Simulation summary

crystal & symmetry & method & remark & result & observed \\
\hline
monoclinic PbBOF3 & P21, no. 4 & r2SCAN & - & density 6.87 g/cm³; energy above competing phases 8 meV/atom; cohesive energy 5.13 eV/atom & - \\
NaIn(CO3)2 & Pbca & HSE06 & - & volume 12 Å³ per atom & - \\
orthorhombic Na3AlSb2 & Ibam, no. 72 & DD-r²SCANH with spin-orbit coupling & - & theoretical band gap 1.3 eV & - \\
Zr2CSe MAX phase & P63/mmc & r2SCAN & - & phonon-limited resistivity at 300 K along the best direction in r2SCAN 15.24 μΩ cm; ratio of the highest to the lowest resistivity by direction in r2SCAN 1.96; phonon-limited resistivity at 77 K by Ziman's formula in r2SCAN 1.66 μΩ cm; rise of the phonon-limited resistivity with temperature at 300 K in r2SCAN 0.429 % per K; Drude lifetime of the electrons at 300 K in r2SCAN 30.6 fs; plasma energy in r2SCAN 2.96 eV & - \\
SmVO4 & P21/c & r2SCAN & 4f moments left out & net moment 0.0 μB per atom & - \\
tetragonal Li2CrF6 & P42/mnm, no. 136 & r²SCAN+U & - & volume 10 Å³ per atom & Li2CrF6 (P21/c): volume = 10.38 Å³/atom (diffraction) \\
tetragonal CdIn2 & I4/mmm, no. 139 & r²SCAN, for the best-conducting or the mean polarisation & - & energy of the lowest plasmon for the best-conducting or the mean polarisation 10.27 eV & - \\
TlBiTi2O6 & P4/mmm & r2SCAN & - & electronic permittivity 5.00 & - \\
trigonal AsPSe3 & P3, no. 143 & HSE06 & - & theoretical least direct gap 1.41 eV & - \\
monoclinic KBi2CuS4 & C2/m, no. 12 & r²SCAN+rVV10 & - & lowest optical vibration at Γ -7 cm⁻¹; highest vibration at Γ, with the longitudinal shift 374 cm⁻¹ & - \\
rhombohedral Li5NCl2 & R-3m, no. 166 & r²SCAN+rVV10 & - & density 1.86 g/cm³; energy above competing phases 0 meV/atom; cohesive energy 3.25 eV/atom & - \\
rhombohedral K3Cu3As2 & R-3m, no. 166 & r²SCAN+rVV10 & - & volume 24 Å³ per atom & - \\
trigonal TiNbB2F2 & P3m1, no. 156 & r²SCAN+rVV10 & - & volume 11 Å³ per atom & - \\
CeMn2B6 & Immm & PBE & - & energy of formation -0.6 eV per atom & - \\
TaO2(ClO2) & P21 & PBE, of the electrons alone, at long wavelengths & - & refractive index 1.968; birefringence 0.592 & - \\
rhombohedral ordered Hf0.75Zr0.25OSe & R3, no. 146 & r²SCAN with independent particles and HSE06's gap & - & electronic permittivity by independent particles 7.23; Abbe number 15.4; spread of the onset of absorption between polarisations 0.04 eV; limiting solar efficiency of a film 500 nm thick 0.2 %; absorption coefficient at 589 nm 0.00 per μm & - \\
CsK2As7P4 & P-1 & r²SCAN+rVV10 & - & density 3.41 g/cm³; energy above competing phases 31 meV/atom; cohesive energy 3.06 eV/atom & - \\
rhombohedral Li2TiTeO6 & R3, no. 146 & DD-r²SCANH with spin-orbit coupling & - & theoretical band gap 4.8 eV & Li2TiTeO6 (Pnn2): band gap = 3.67 eV \\
K2WO4 & C2/m & r²SCAN, of the electrons alone, at long wavelengths & - & refractive index 1.592; birefringence 0.008 & - \\
monoclinic Ca2Pd2In & C2/c, no. 15 & r²SCAN+rVV10 & - & net moment 0.0 μB per atom & - \\
rhombohedral K3Au3As2 & R-3m, no. 166 & an independent-particle absorption spectrum (r²SCAN, shifted to HSE06's gap) & - & photon energy at which absorption reaches 1 per μm 1.62 eV; electronic permittivity by independent particles 8.57; spread of the onset of absorption between polarisations 0.80 eV; theoretical height of the onset of absorption above the band gap 0.01 eV & - \\
triclinic SrS4O13 & P1, no. 1 & r²SCAN+rVV10 & - & net moment 0.0 μB per atom & - \\
rhombohedral rubidium bromate & R3m, no. 160 & HSE06 & - & theoretical least direct gap 5.41 eV & - \\
LiPtH & P-6m2 & r2SCAN & - & energy of formation -0.5 eV per atom & - \\